{"formula": "CdSnAsSb", "sg": "R3m", "case": "+3% uniaxial strain along [0001]", "xc": "r2SCAN", "atomic volume [A^3/atom]": 32}
{"formula": "Ag2Au3", "sg": "C2/m, monoclinic", "xc": "HSE06", "atomic volume [A^3/atom]": 18}
{"formula": "Ti2Ta2Mn", "sg": "Fmmm", "xc": "HSE12s", "atomic volume [A^3/atom]": 16}
{"formula": "AlCaSi", "sg": "Imma, orthorhombic", "xc": "r2SCAN", "atomic volume [A^3/atom]": 19}
{"formula": "herzenbergite (SSn)", "case": "ε_biax = -1.2% in the (010) plane", "xc": "r2SCAN", "atomic volume [A^3/atom]": 25, "observed": "unstrained SSn (Pnma): volume 24.19 Å³/atom (diffraction)"}
{"formula": "AlO2Rb", "sg": "I-42d, tetragonal", "xc": "PBEsol", "atomic volume [A^3/atom]": 15, "observed": "AlO2Rb (Fd-3m): volume 15.47 Å³/atom (diffraction)"}
{"formula": "Ca3Sc2O7", "sg": "I4/mmm", "xc": "r²SCAN+rVV10", "atomic volume [A^3/atom]": 13}
{"formula": "Ir2NbZr2", "sg": "Immm, orthorhombic", "xc": "PBEsol", "atomic volume [A^3/atom]": 19}
{"formula": "chalcopyrite AgGaS2", "case": "ε_[001] = +0.75%, uniaxial", "xc": "N12", "atomic volume [A^3/atom]": 21, "observed": "unstrained AgGaS2 (I-42d): volume 21.15 Å³/atom (diffraction)"}
{"formula": "K2O6RuY", "sg": "Fm-3m, cubic", "xc": "SG4", "atomic volume [A^3/atom]": 14}
{"formula": "CsGeP", "sg": "P3m1, trigonal", "xc": "SCAN", "atomic volume [A^3/atom]": 29}
{"formula": "Au2CuIn6Pd3", "sg": "R-3, rhombohedral", "xc": "SevenNet-l3i5 (machine-learned potential)", "atomic volume [A^3/atom]": 22}
{"formula": "Co2As2O7", "sg": "C2/m", "case": "at 15 GPa", "xc": "r2SCAN", "atomic volume [A^3/atom]": 11, "observed": "Co2As2O7 (P-1) at ambient pressure: volume 11.81 Å³/atom (295 K, diffraction)"}
{"formula": "ZrV3C2N2", "sg": "Pmmm", "xc": "PBEsol", "atomic volume [A^3/atom]": 10}
{"formula": "Hg3PbS4", "sg": "I-42m, tetragonal", "xc": "HSE06", "atomic volume [A^3/atom]": 28}
{"formula": "As2BaCu", "sg": "R-3m, rhombohedral", "xc": "HSE06", "atomic volume [A^3/atom]": 24}
{"formula": "CoTa2", "sg": "I4/mcm, tetragonal", "case": "ε_biax = -2% in the (110) plane", "xc": "HSE06", "atomic volume [A^3/atom]": 15, "observed": "unstrained CoTa2 (I4/mcm): volume 15.49 Å³/atom (diffraction)"}
{"formula": "ordered Ga0.4Al0.6P0.8As0.2", "sg": "Imm2, orthorhombic", "case": "under an applied pressure of 4 GPa", "xc": "HSE06", "atomic volume [A^3/atom]": 20}
{"formula": "CaCu4P2", "sg": "R-3m", "case": "+0.5% biaxial strain in the (0001) plane", "xc": "PET-OMAD-S (machine-learned potential)", "atomic volume [A^3/atom]": 14}
{"formula": "LaO4W", "sg": "Cmmm, orthorhombic", "xc": "TM", "atomic volume [A^3/atom]": 15}
{"formula": "AuCsHgTe2", "sg": "Cmme, orthorhombic", "xc": "PBEsol", "atomic volume [A^3/atom]": 36}
{"formula": "AlGa2PSb2", "sg": "P3m1, trigonal", "xc": "HISS", "atomic volume [A^3/atom]": 26}
{"formula": "1T-S2Ta", "case": "ε_[11-20] = +2.4%, uniaxial", "xc": "rVV10", "atomic volume [A^3/atom]": 20, "observed": "unstrained S2Ta (Fmm2): volume 35.06 Å³/atom (diffraction)"}
{"formula": "MgO6Sn2W", "sg": "R3, rhombohedral", "xc": "HSE06", "remark": "doubtful", "atomic volume [A^3/atom]": 13}
{"formula": "H4SnNBr3", "sg": "R3", "xc": "HSE06", "atomic volume [A^3/atom]": 24}
{"formula": "RbLiCdS2", "sg": "I-4m2", "xc": "PET-OMat-S (machine-learned potential)", "atomic volume [A^3/atom]": 25}
{"formula": "HfTaV4", "sg": "F-43m", "xc": "PET-OMat-S (machine-learned potential)", "atomic volume [A^3/atom]": 16}
{"formula": "NOSb", "sg": "Cc, monoclinic", "xc": "PET-OMat-S (machine-learned potential)", "atomic volume [A^3/atom]": 21}
{"formula": "ordered Ge0.25Si0.75", "sg": "Pmmn, orthorhombic", "xc": "PET-OMAD-S (machine-learned potential)", "atomic volume [A^3/atom]": 21}
{"formula": "AsCdPd5", "sg": "P4/mmm, tetragonal", "xc": "OFR2", "atomic volume [A^3/atom]": 16}
{"formula": "Zr2InN", "sg": "P63/mmc", "xc": "PET-OMat-S (machine-learned potential)", "atomic volume [A^3/atom]": 18}
{"formula": "Mg2N2Sr", "sg": "P-3m1, trigonal", "case": "ε_biax = +1% in the (0001) plane", "xc": "vdW-DF", "atomic volume [A^3/atom]": 16}